Simulation summary

compound & symmetry & system & theory & remark & result & expt. \\
\hline
C$_8$H$_6$Te$_2$ & P2$_1$/c, No. 14 & - & HSE06+D3(BJ) & - & theoretical minimum direct band gap 2.628 eV; hole effective mass (harmonic mean over directions) 0.999 m_0; arithmetic mean of the Voigt and Reuss shear moduli 5.85 GPa; aggregate Young's modulus Y (VRH) 14.97 GPa; ν (Hill average) 0.279 & - \\
Li2 S6 Si1 Tl2 & Cc, No. 9 & - & LDA & - & theoretical minimum direct band gap 1.254 eV & - \\
ordered W$_{0.5}$Mo$_{0.5}$O$_3$ & - & nanosheet, -0.8% equibiaxial in-plane strain & r2SCAN & - & theoretical minimum direct band gap 2.498 eV & - \\
Cu2 Hg1 S2 Se1 Si1 Te1 & Cm, No. 8 & +2% axial strain in the [001] direction & r²SCAN+D3(BJ)+SOC & - & theoretical minimum direct band gap 0.558 eV & - \\
ordered Mo$_{0.5}$W$_{0.5}$N$_2$ & P$\bar{6}$m2, No. 187 & (11$\bar{2}$0)-plane biaxial strain: +3% & r2SCAN & - & theoretical minimum direct band gap 1.170 eV & - \\
MgPb5Se6 & R32 & - & HSE06 & - & theoretical minimum direct band gap 1.749 eV & - \\
C1 S14 & R$\bar{3}$m, No. 166 & under 1.5 GPa & HSE06+D3 & - & theoretical minimum direct band gap 3.545 eV & - \\
2H-ScCuO2 & P63/mmc & -0.75% uniaxial strain along [0001] & HSE06 & - & theoretical minimum direct band gap 3.795 eV; strain energy per atom 0.730 meV atom⁻¹; uniaxial normal stress (compression negative) -2.413 GPa & unstrained ScCuO2 (3-layer polytype, R-3m): optical gap 3.88 eV (powder, UV-vis absorption spectra) \\
Ba2 O6 Se1 Zn1 & Fm$\bar{3}$m, No. 225 & - & HSE06 & - & theoretical minimum direct band gap 1.459 eV & - \\
Cd2 Pb1 S1 Te2 & Imm2, No. 44 & - & GW (G₀W₀@r²SCAN) & - & theoretical minimum direct band gap 1.995 eV & - \\
sphalerite-type cadmium selenide & - & +2.4% biaxial strain parallel to (110), zero out-of-plane strain & HSE12s & - & theoretical minimum direct band gap 1.422 eV; hole effective mass (harmonic mean over directions) 0.298 m_0 & unstrained CdSe (P63mc): hole mass 0.6 m_e (density-of-states); unstrained CdSe (zincblende, F-43m): band gap 1.7 eV (300 K) \\
Ag1 Cu3 Se8 Si2 Zn2 & C2, No. 5 & - & HSE06 & - & theoretical minimum direct band gap 1.521 eV & - \\
chalcopyrite copper gallium disulfide & I$\bar{4}$2d, No. 122 & - & MN12-SX & - & theoretical minimum direct band gap 2.168 eV; hole effective mass (harmonic mean over directions) 0.473 m_0 & band gap 2.4 eV, hole mass 0.69 m_e (chalcopyrite) \\
Lu1 N2 Y1 & P$\bar{3}$m1, No. 164 & (0001)-plane biaxial strain: +1.2% & SCAN0 & - & theoretical minimum direct band gap 2.576 eV & - \\
lead tetroxide & Pbam, No. 55 & (001)-plane biaxial strain: +0.5% & HSE06 & - & theoretical minimum direct band gap 2.657 eV; hole effective mass (harmonic mean over directions) 0.691 m_0; strain energy per atom 0.173 meV atom⁻¹; average of the two in-plane principal stresses (tension taken as positive) 0.332 GPa & - \\
Sr2Cu2O5 & Pbam & -2.4% uniaxial strain along [100] & HSE06 & doubtful & theoretical minimum direct band gap 0.701 eV & - \\
Br6 C6 & P2$_1$/c, No. 14 & - & HSE06+D3 & - & theoretical minimum direct band gap 3.675 eV; hole effective mass (harmonic mean over directions) 2.268 m_0 & - \\
YBiO4 & I41/amd & -0.8% biaxial strain in the (001) plane & HSE06 & - & theoretical minimum direct band gap 2.476 eV & - \\
Al2 Ca1 Sb2 & R$\bar{3}$m, No. 166 & - & HSE06 & - & theoretical minimum direct band gap 1.196 eV & - \\
Cu4 Ge2 S1 Se4 Te1 & Cm, No. 8 & (010)-plane biaxial strain: -2% & HSE12 & - & theoretical minimum direct band gap 1.315 eV & - \\
SnGeSi2O8 & Pm & - & GW (G₀W₀@r²SCAN) & - & theoretical minimum direct band gap 4.971 eV & - \\
SrCu3InSe4 & Ama2 & on the lattice of SrCu3InS4 & r2SCAN & - & theoretical minimum direct band gap 1.333 eV & - \\
Br6 Cd1 Mg2 & C2/m, No. 12 & - & HSE06+D3 & - & theoretical minimum direct band gap 4.710 eV & - \\
Ba1 O8 Se2 Tl2 & R$\bar{3}$m, No. 166 & +5.4% [0001]/[11$\bar{2}$0] shear strain & WC & - & theoretical minimum direct band gap 3.908 eV & - \\
beta-gallium(II) selenide & P6$_3$/mmc, No. 194 & - & HSE06+D3 & - & theoretical minimum direct band gap 1.949 eV & smallest direct gap 1.97 eV (powder, diffuse reflectance) \\
Au1 Cs1 Se2 Zn1 & Cmme, No. 67 & - & GW (G₀W₀@r²SCAN) & - & theoretical minimum direct band gap 3.082 eV & - \\
Pb4 Sr1 Te5 & R$\bar{3}$m, No. 166 & - & PBE0 & - & theoretical minimum direct band gap 2.100 eV & - \\
Bi1 Cs1 S1 Se1 & R3m, No. 160 & (0001)-plane biaxial strain: +0.8% & DD-r²SCANH & - & theoretical minimum direct band gap 2.450 eV & - \\
Ag2 Al1 Ga1 Se6 Zn2 & P1, No. 1 & -3% axial strain in the [010] direction & HISS & - & theoretical minimum direct band gap 1.790 eV; hole effective mass (harmonic mean over directions) 0.781 m_0 & - \\
lead difluoride & P4/nmm, No. 129 & - & PBEsol & - & theoretical minimum direct band gap 3.952 eV & PbF2 (cubic, Fm-3m): band gap 5.0 eV \\
ordered Sr$_{0.75}$Ca$_{0.25}$Se & Pm$\bar{3}$m, No. 221 & +2.25% [110]/[001] shear strain & BLYP & - & theoretical minimum direct band gap 2.340 eV & - \\
Sb2O5 & C2/c & - & HSE06 & - & theoretical minimum direct band gap 2.252 eV & - \\